dissociation of adsorbed SiH2N(CH3)2 into adsorbed N(CH3)2 and SiH2 on Si-terminated hexagonal MoSi2(10-11) by harmonic transition-state theory on rev-vdW-DF2 (remark: this method missed its lab check on barriers; the surface itself rearranges; further bonds break past the saddle) → log10 of the forward rate constant in s⁻¹ (200 °C) 9.5, log10 of the forward rate constant in s⁻¹ (300 °C) 10.1, log10 of the forward rate constant in s⁻¹ (400 °C) 10.5
LaPd in Cmcm by RPBE → lattice constant a 4.0255 Å, lattice constant b 11.2743 Å, lattice constant c 4.7256 Å [expt.: a = 3.947, b = 11.036, c = 4.663 Å (Guinier powder diffraction, on the paper's own axes)]
tetragonal zirconium oxide, Re-on-Zr substitution by r²SCAN with HSE06 band edges (remark: spin-orbit coupling matters here, and is left out; less sure for a partly filled d or f shell; the host's gap may be too narrow) → transition level above valence band (+3/+2) 2.19 eV, transition level below conduction band (+3/+2) 3.52 eV, transition level above valence band (+2/+1) 2.60 eV, transition level below conduction band (+2/+1) 3.10 eV, transition level above valence band (+1/0) 3.89 eV, transition level below conduction band (+1/0) 1.82 eV
an isolated pair of neutral Co and Os atoms, lowest electronic state found, head-on collision, by centre-of-mass energy by scalar-relativistic LDA (remark: not checked against measurements) → distance of closest approach (at 300 eV) 0.849 Å, distance of closest approach (at 1000 eV) 0.645 Å, distance of closest approach (at 3000 eV) 0.4705 Å
c-silicon, Ga substitutional complexed with an Al substitutional, spin-1/2 defect with charge -1 in a roughly C_3v configuration by HSE06 → net spin on all the Al atoms 0.26 electrons, net spin on all the Ga atoms 0.28 electrons, net spin on all the Si atoms 0.47 electrons
SiOCH, modeled as methylated amorphous SiO2 with 2.8 Si-CH3 and 1.4 OH per nm², reaction O-[C3H9Si]* + SiH2(NEt2)2 → O-SiH2(NEt2)* + [C3H9Si]NEt2 (SiH2(NEt2)2 = bis(diethylamino)silane) at a full inhibitor layer of (dimethylamino)trimethylsilane (bound by SiMe3(NMe2) + H* → SiC3H9* + C2H7N; 0.7 per nm²), 1.45 nm² supercell, gas pressure 10 Pa by transition-state theory on optB88-vdW//r²SCAN+rVV10 (remark: not checked against measurements; an unconfirmed saddle; one patch of a glass that a learned potential made; the slab may have a lower form; with estimated vibrations) → log10 of the rate constant of the reaction from the adsorbed state in s⁻¹ (250 °C) -7.2
Si dangling bond back-bonded to three C atoms near the interface of SiO2 on the polar faces of 4H-SiC (model 3), 0.6 Å into the 4H-SiC from interface 1, the Si face, (0001), of 4H-SiC against SiO2, total charge +1, reaction: Si-H + H on an anion → bare Si + H2 by HISS + transition-state theory with a kT/h prefactor (remark: one path at one site in one model; the reactants have a lower arrangement; the same calculation in HSE06 missed its lab check) → log10 of the zero-point-corrected forward rate per second (at 125 °C) 3.3, log10 of the zero-point-corrected forward rate per second (at 400 °C) 7.4
one Y atom on free-standing 1L 1H-MoS2 with a 21.8°-misoriented 5-7 tilt boundary with S-S bonds, transition state for permeation through the layer by r²SCAN+rVV10 (remark: the spin state depends on the k-mesh) → Hirshfeld moment of Y 0.03 μB, net spin moment 3 μB
amorphous Si3N4 with NH2 and NH surface densities of 4.3 and 4.3 nm⁻², respectively, surface Si atom (bonded to 4 N, and to O of the adsorbate; 1.7 Å below the adsorbate-free surface's top heavy atom) beside intact adsorbed butanal, areal coverage of 0.86 per square nanometer by PBEsol ΔSCF on r²SCAN+rVV10 geometries (remark: its lab check passed, but had no case like this; one small patch, and a learned potential made the glass; the surface is metastable, as it has a lower form; at best metastable, as a reacted form is lower) → core-level Si 2p3/2 binding energy (from the vacuum level of the adsorbate-free surface, calibrated to one measured line) 105.30 eV, core-level Si 2p3/2 binding-energy shift (relative to the substrate's own line) 0.19 eV
IrAl(110) slab with one Cu atom substituted at the Al site 4.4 Å below its Al/Ir-terminated surface by rev-vdW-DF2 → height of Cu above the clean surface's top atoms -4.43 Å, displacement of Cu from the lattice site 0.04 Å, distance from Cu to the nearest Ir 2.59 Å, distance from Cu to the nearest Al 2.96 Å, Bader charge of Cu 0.23 e, largest displacement of a host atom 0.06 Å
an isolated pair of neutral K and Pb atoms, lowest electronic state found, relative to the separate atoms by scalar-relativistic PBE0 (remark: not checked against measurements; lacks spin-orbit coupling, which matters here) → interaction energy (1 Å apart) 189.3 eV, interaction energy (1.1 Å apart) 128.2 eV, interaction energy (1.2 Å apart) 88.17 eV, interaction energy (1.3 Å apart) 61.21 eV, interaction energy (1.4 Å apart) 42.74 eV, interaction energy (1.5 Å apart) 29.98 eV
transfer of one H atom from adsorbed Cp to the Mo(321) surface to leave adsorbed cyclo[CCHCHCHCH] by optB88-vdW//rev-vdW-DF2 (remark: the same calculation in rev-vdW-DF2 missed its lab check) → activation barrier from the adsorbed reactant 0.69 eV
an O vacancy near the interface of Si4O5N2 on Si(001), 0.4 Å into the amorphous Si4O5N2 from interface 2, at a site bonded to 2 Si, Fermi level at the VBM of Si, against O2 molecules by r²SCAN (remark: one site in one model; not checked against measurements) → formation energy (charge 0) 5.02 eV
aqueous [NbOF2(OH)2(H2O)]⁻, distorted octahedral, singlet by ωB97M-V/SMD//B3LYP-D4 with no outer waters → HOMO energy -10.596 eV, LUMO energy (may be a diffuse state) 0.787 eV, continuum solvation energy -312.4 kJ/mol, dipole moment (about the center of mass) 6.46 D
H_O in low-density a-InGaZnO4 (5.53 g/cm³) by DD-PBE0 (remark: a learned potential made the glass; not checked against measurements) → standard deviation over sites of the lowest single-hop barrier (charge +1, H moves among the metals) 0.86 eV, standard deviation over sites of the lowest single-hop barrier (charge +1, from H on metal to a hydroxyl) 0.24 eV
reaction Ti(NH3)CpCl2* → Ti(NH2)CpCl2* + H* on N/Ti-terminated TiN(100) by optB88-vdW//rev-vdW-DF2 (remark: this method puts whole depositions too far uphill) → reaction energy (each species adsorbed separately) -0.65 eV
hafnium dioxide in Pca21, Al-on-Hf substitution by HSE06 (remark: not checked against measurements) → highest stable charge 1 e, lowest stable charge -1 e
gaseous TaCl3Br⁻, triplet, anion of: bromotrichlorotantalum by r²SCAN-D4//ωB97X-D3(BJ) (remark: the singlet is spin-contaminated, so the true gap may differ much; a ground state's spin is unsure) → electronic energy of the singlet relative to the triplet 0.13 eV
clean (2×4)-reconstructed (001) surface of GaP with mixed dimers, reaction SiH4(g) → SiH3* + H* (dissociative adsorption; SiH3 goes to the P atom and H to the Ga atom) at the two atoms of one dimer (bare Ga and bare P), 2.36 nm² simulation cell by r²SCAN+rVV10 → zero-point correction to the activation barrier (from the adsorbed state) -0.03 eV, zero-point correction to the transition-state energy (relative to the separated reactants) 0.01 eV, zero-point correction to the adsorption energy before reaction 0.04 eV, zero-point correction to the reaction energy (from the separated reactants to the product) 0.03 eV
copper in Fm-3m, unsupported 1.07-nm-thick nanosheet with (100) faces, made, at 300 K, for charge transport in the [011] direction in a slab of 6 atomic planes by PBEsol on rescaled r²SCAN geometries (remark: not checked against measurements) → ballistic conductance per width 15.8 G₀/nm, ballistic conductance per cross-sectional area 1.14 ×10¹⁵ S/m², ratio to the bulk's ballistic conductance per area 0.966, ratio to the bulk's conductivity (at the same constant relaxation time) 0.858
first transition state in the aqueous cleavage of the Si-Si bond of Si(GeH3)(SiH3)(OH)-SiH3 (a cluster model of SiGe) by HF, 3 further explicit waters, etchant at 1 mol/L, associative path; at this point: Si-F forms and 2 H transfers by B3LYP-D4/C-PCM → Si-Si distance (bond to the leaving group) 2.346 Å, magnitude of the imaginary frequency 286 cm-1, Si-F distance (forming bond) 1.896 Å, angle between the forming bond and the bond to the leaving group 90 degrees
gas-phase dissociative electron attachment e⁻ + TaMeCl3 → TaCl3⁻ + CH3 by CCSD(T)//ωB97X-D3(BJ) (remark: not checked against measurements; a ground state's spin is unsure) → thermochemical threshold energy at 0 K 1.45 eV
Si–N bond cleavage by aqueous OH⁻ in the silicon nitride cluster model Si(NH2)2(OH)-NH2, microsolvated by 3 extra waters, 1 mol/L etchant, associative route by DLPNO-CCSD(T)/CBS//B3LYP-D4 plus ωB97M-V/SMD solvation (remark: this method missed its lab check; ωB97M-V's Si-N barriers are far below those from measured etch rates) → Gibbs energy barrier at 25 °C (largest rise from the reactants or any minimum reached first) 68.4 kJ/mol, log10 of the Eyring rate per bond in s⁻¹ (25 °C, 1 mol/L of etchant) 0.8
the Σ29 (423)[11-2] symmetric tilt grain boundary in bcc Ta by r²SCAN (remark: not checked against measurements) → work of separation to the crystal's plain, relaxed faces 4.47 J/m², work of cleaving the perfect crystal on the boundary's planes 5.81 J/m²